formula  space group  functional  Debye temperature (elastic) [K]  experiment
TaNb  Pmm2  PBEsol  266.7  TaNb (alloy, Im-3m): Debye temperature = 260 K (calorimetric, low-temperature specific heat)
HfMo$_{5}$  Cmmm  r2SCAN  401.7  -